Calculated properties

## Fe₃Ni₂ (space group Pmna)
MEAM (force field) results
volume per atom: 11.7 Å^3/atom

## Ru₄FeGa₅ (space group P4/mmm)
DFT-PBEsol results
volume per atom: 13.1 Å^3/atom

## CsLiHgSe2 (space group I-4m2)
N12 results
volume per atom: 28.6 Å^3/atom

## Sb₄As₂TeSe₃ (space group Cm)
r²SCAN+D3(BJ) results
volume per atom: 27.5 Å^3/atom

## BaSc₄Ga₅ (space group P4/mmm)
PET-OMAD-S (machine-learned potential) results
volume per atom: 20.3 Å^3/atom

## monoclinic copper germanium sulfide
DFT-HSE06 results
volume per atom: 18.6 Å^3/atom

## Ba₂GeO₂S₂ (space group P2₁/m)
DFT-r2SCAN results
volume per atom: 22.5 Å^3/atom

## Cs₂InBr₄Cl (space group I4mm)
PET-OMat-S+D3(BJ) (machine-learned potential) results
volume per atom: 40.1 Å^3/atom

## ferruccite (NaBF4) (space group Cmcm)
DFT-r2SCAN results
volume per atom: 11.4 Å^3/atom
expt.: volume = 12.11 Å³/atom (diffraction)

## SrCaMgP₂ (space group Cmc2₁)
DFT-HSE06 results
volume per atom: 24.9 Å^3/atom

## monoclinic AlNbO4 (space group C2/m)
PET-OMat-S (machine-learned potential) results
volume per atom: 12.2 Å^3/atom

## PdGeSe (space group Pca2₁)
DFT-PBEsol results
volume per atom: 18.2 Å^3/atom

## Sc₅Sb₂P₂Se (space group C2/m)
PET-OMat-S (machine-learned potential) results
volume per atom: 21.8 Å^3/atom

## YScPt2 (space group Fm-3m)
DFT-r2SCAN results
volume per atom: 19.5 Å^3/atom

## Y4SiSe3 (space group I4/mmm)
MACE-MPA-0 (machine-learned potential) results
volume per atom: 24.3 Å^3/atom

## GeSi₂ (space group P2₁/m)
r²SCAN+rVV10 results
volume per atom: 20.8 Å^3/atom

## ZnIn₈ (space group I4/mmm)
PET-OMAD-S (machine-learned potential) results
volume per atom: 24.4 Å^3/atom

## KRbSn₂S₂O (space group C2/m)
DFT-r2SCAN results
volume per atom: 31.0 Å^3/atom

## SrMg₃C₈ (space group Cm)
DFT-r2SCAN results
volume per atom: 13.9 Å^3/atom

## CoNi5PdSb (space group I212121)
PET-OMat-S (machine-learned potential) results
volume per atom: 12.5 Å^3/atom

## Mn₃N (space group P6̄m2)
DFT-PBEsol results
volume per atom: 8.9 Å^3/atom

## BaCaZnAs₂ (space group Cmc2₁)
PET-OMat-S (machine-learned potential) results
volume per atom: 27.4 Å^3/atom

## InSbTe₃ (space group Cm)
r²SCAN+D3(BJ) results
volume per atom: 32.3 Å^3/atom

## VSn (space group I4/mmm)
PET-MAD-S 1.6 (machine-learned potential) results
volume per atom: 19.1 Å^3/atom

## Hf₂ZrCrN₄ (space group Pmmm)
PET-OMat-S (machine-learned potential) results
volume per atom: 11.2 Å^3/atom

## Mg4Pt4ZnIn3 (space group P-43m)
SevenNet-l3i5 (machine-learned potential) results
volume per atom: 21.0 Å^3/atom

## Sr2TiRuO6 (space group Fm-3m)
DFT-r2SCAN results
volume per atom: 12.0 Å^3/atom

## InGa₂Y₃N₆ (space group Amm2)
DFT-PBEsol results
volume per atom: 14.7 Å^3/atom

## Nb₁₂MoW₃ (space group I4/mmm)
DFT-r2SCAN results
volume per atom: 17.3 Å^3/atom

## V₃Cr₃W₂ (space group R3̄m)
DFT-r2SCAN results
volume per atom: 13.2 Å^3/atom

## EuRu₂Si₂ (space group I4/mmm)
DFT-HSE06 results
volume per atom: 17.7 Å^3/atom

## MgY₂Sc (space group P4mm)
DFT-PBEsol results
volume per atom: 26.9 Å^3/atom